DFT results

At the r²SCAN level, delta-Al₃Ni₂ (at 4 GPa) shows a resistivity times mean free path, ρλ (along c) of 20.72 10⁻¹⁶ Ω m². According to PET-OMat-S (machine-learned potential), GaAl₂As₂Sb (space group I4̄m2, #119) has a volume of 25.8 Å³/atom. At the r²SCAN level, GaAl₂N₃ (space group I4/mmm, #139) (-0.75% biaxial strain in the (100) plane) shows a hole mass (harmonic mean over directions) of 0.724 m_e, an energy relative to the unstrained cell of 2.092 meV/atom and a mean in-plane stress, positive in tension of -5.150 GPa. At the LDA level, D022 TiAl3 (space group I4/mmm) (at 1.5 GPa) shows a volume of 14.8 Å³/atom. In experiments on LaH2 (Fm-3m), the volume is 15.09 Å³/atom (diffraction). At the GGA-PBE level, cubic lanthanum dihydride shows a volume of 15.1 Å³/atom. Experiment gives unstrained OsO2 (P42/mnm) a volume of 10.75 Å³/atom (diffraction). At the GGA-PBEsol level, rutile-type osmium dioxide (-4.5% biaxial strain in the (110) plane) shows a volume of 9.8 Å³/atom. According to GW (G0W0@PBEsol), SrMg₂N₂ (space group P3̄m1, #164) has a theoretical smallest direct gap of 2.812 eV. In the lab, unstrained BN (F-43m) shows a volume of 5.91 Å³/atom (diffraction). According to GFN1-xTB (tight binding), boron nitride (space group F4̄3m, #216) (+2% biaxial strain in the (110) plane) has a volume of 6.1 Å³/atom.